Calculated properties

Task: estimate the MACE-MPA-0 (machine-learned potential) result for tetragonal Ti₂AuCuSi₄ (space group #115) (at 15 GPa).
Answer: V/N 13.3 Å3/atom

Q: What does r2SCAN give for monoclinic Au₂AgIn₃Sn₆ (space group #8)?
A: The DOS near EF (about ±0.4 eV) is 0.384 states/eV per atom.

Q: What does MS2 give for trigonal Ag₂ZnSnH₈ (space group #156) (remark: doubtful: it includes the strain energy of another functional's geometry)?
A: The ΔHf is 0.50 eV/atom.

Q: What does optB88-vdW give for orthorhombic Ge₂SSe (space group #31) (at 1.5 GPa)?
A: The V/N is 22.7 Å3/atom.

Q: What does PBE give for monoclinic GeSiO₄ (space group #3) (remark: doubtful: it includes the strain energy of another functional's geometry)?
A: The ΔHf is -1.99 eV/atom.

Q: What does PBE give for MnFePt6 (space group P4/mmm) (-0.8% biaxial strain in the (100) plane)?
A: The net spin moment is 1.09 μB per atom.

Task: estimate the r2SCAN result for cubic MnGa₄ (space group #229) (+1.2% biaxial strain in the (001) plane).
Answer: net spin moment 0.00 μB per atom

Q: What does WC give for monoclinic Mn₂SiTeO₇ (space group #8) (-2.4% biaxial strain in the (001) plane, other dimensions held)?
A: The net spin moment is 0.73 μB per atom.

Task: estimate the B3LYP result for monoclinic HfSSe (space group #10) (+3% biaxial strain in the (100) plane, other dimensions held).
Answer: theoretical band-gap energy 1.88 eV

Q: What does PBE give for hexagonal ScCo₆Ge₆ (space group #191)?
A: The V/N is 13.2 Å3/atom.

Q: What does CHGNet 0.3.0 (machine-learned potential) give for tetragonal In₂Te₅ (space group #87) (+2.25% uniaxial strain along [001], other dimensions held)?
A: The E(ε) − E(0) is 0.681 meV per atom and the uniaxial tensile stress (negative in compression) is 0.263 GPa.

Task: estimate the GFN1-xTB (tight binding) result for orthorhombic GeSi₄C₄Sn (space group #44) (+2% biaxial strain in the (001) plane).
Answer: V/N 13.5 Å3/atom

Q: What does PBEsol give for tetragonal Ba₂RuNbO₆ (space group #123) (at 1.5 GPa)?
A: The lattice constant a is 5.682 Å, the c-axis length is 4.001 Å, the volumetric mass density is 7.259 g/cm3 and the average nearest-neighbor distance ⟨dNN⟩ is 2.153 Å.

Q: What does PBE give for Sn4CuAu3 (space group P-3m1) (+2% biaxial strain in the (0001) plane, other dimensions held)?
A: The theoretical band-gap energy is 0.00 eV.

Task: estimate the MACE-MPA-0 (machine-learned potential) result for orthorhombic Ba₂SrTi₃O₉ (space group #38).
Answer: ΔHf -3.25 eV/atom

Q: What does r2SCAN give for MnCoP2O7 (space group C2)?
A: The largest local magnetic moment (spin contribution) is 4.590 Bohr magnetons.

Q: What does LDA (VWN) give for orthorhombic YScAlN₃ (space group #44)?
A: The theoretical band-gap energy is 0.45 eV.

Q: What does PBE give for Cd2Mn2SeTe3 (space group P3m1) (+1.5% uniaxial strain along [1-100], other dimensions held)?
A: The net spin moment is 1.22 μB per atom.

In experiments on Fe (Im-3m), the Debye temperature is 453 K (calorimetric, fitted to heat capacity curve).
Q: What does revPBE give for α-Fe?
A: The Debye temperature derived from elastic moduli is 443.0 K.

Q: What does PBEsol+D3(BJ) give for a sheet of InGaSSe (-1% uniaxial strain along a shortest lattice vector)?
A: The effective mass of electrons is 0.20 m0.

Q: What does rev-vdW-DF2 give for trigonal NbSnS₂Se₂ (space group #156)?
A: The ΔHf is -0.57 eV/atom.

Task: estimate the LDA result for Cs3BrI2 (space group P4/mmm) (+1.5% biaxial strain in the (001) plane, other dimensions held).
Answer: directional harmonic mean hole mass ⟨1/mh*⟩⁻¹ 1.087 m0, E(ε) − E(0) 2.494 meV per atom and mean in-plane normal stress in the tension-positive convention 0.626 GPa

Q: What does MACE-MPA-0 (machine-learned potential) give for monoclinic Zr₂TiTaSi₈ (space group #3) (+2.25% shear strain between [100] and [010])?
A: The E(ε) − E(0) is 1.824 meV per atom and the shear stress is 1.707 GPa.

As measured, unstrained Ba3In2O6 (I4/mmm) has a volume of 17.33 Å³/atom (diffraction).
Task: estimate the CHGNet 0.3.0+D3(BJ) (machine-learned potential) result for Ba3In2O6 (space group I4/mmm) (-1.6% biaxial strain in the (100) plane).
Answer: V/N 17.5 Å3/atom

Q: What does PBE give for hexagonal Pb₂CuS₃ (space group #174)?
A: The V/N is 29.6 Å3/atom.

Q: What does MACE-MPA-0 (machine-learned potential) give for trigonal KZnErH₆ (space group #156) (remark: not the ground state)?
A: The softest optical mode frequency at q = 0 (negative if unstable) is -635.6 cm⁻¹.

Q: What does r2SCAN give for tetragonal PbTiO₃ (space group #99) (+2.4% biaxial strain in the (001) plane)?
A: The E(ε) − E(0) is 6.058 meV per atom and the mean in-plane normal stress in the tension-positive convention is 3.737 GPa.

Experiment gives unstrained TiO2 (brookite, Pbca) a band gap of 3.2 eV.
Q: What does PBE give for brookite TiO₂ (-3% uniaxial strain along [001], other dimensions held)?
A: The theoretical minimum direct band gap is 2.310 eV.

As measured, unstrained LaCo5 (P6/mmm) has a saturation moment per atom of 1.22 μB.
Task: estimate the LDA result for orthorhombic LaCo₅ (space group #66) (-3.6% uniaxial strain along [010], other dimensions held) (remark: doubtful).
Answer: net spin moment 0.75 μB per atom

Task: estimate the PBE result for orthorhombic Fe₃PtPdNi (space group #38) (-0.8% uniaxial strain along [100]).
Answer: lattice constant a 2.653 Å, cell parameter along the b axis 7.412 Å, c-axis length 15.95 Å, volumetric mass density 11.18 g/cm3, average nearest-neighbor distance ⟨dNN⟩ 2.578 Å and shortest Fe–neighbor distance in the first coordination shell 2.528 Å

Q: What does LDA give for SnSiO4 (space group P21) (-1.5% biaxial strain in the (010) plane)?
A: The theoretical band-gap energy is 2.38 eV.

Q: What does PET-MAD-S 1.6 (machine-learned potential) give for rhombohedral PtSnO₂ (space group #166)?
A: The V/N is 14.4 Å3/atom.